Computed values

Formula; Symmetry; Case; Theory; Volume [Å³/atom]; lab value
ScIrB2; Pnma; spin-restricted; DFT-r2SCAN; 11.3; -
Nowotny–Juza LiZnP; -; -; LAK; 16.0; volume = 16.08 Å³/atom (diffraction)
CO2; P212121; -; optB86b-vdW; 11.3; CO2 (Pa-3): volume = 14.82 Å³/atom (150 K, diffraction)
Zr3BN5; P3; -; DFT-r2SCAN; 13.7; -